Computed values

When Fe2O4Sr (P21/m) is calculated with r2SCAN+U, the formation energy is -2.05 eV/atom. When MnOsSi (Pnma) is calculated with r²SCAN, the formation energy is -0.39 eV/atom. When Ba2CdH6 (Fm-3m) is calculated with HSE, the formation energy is -0.33 eV/atom. When beta-Li3PO4 (Pmn21) is calculated with HSE, the formation energy is -2.51 eV/atom. Experimentally, it has a formation enthalpy of -2096 kJ/mol (powder, 298.15 K, evaluated thermochemical data). When CsCuSe4Sm2 (Cmcm) is calculated with r²SCAN, the formation energy is -1.76 eV/atom. We ran r²SCAN on Al2Lu4O (I4/mmm) and found that its formation energy is -1.07 eV/atom. We ran r²SCAN on GaMn6Rh (P4/mmm) and found that its formation energy is -0.24 eV/atom. We ran HSE on LiNaO3Si (Cc) and found that its formation energy is -2.53 eV/atom.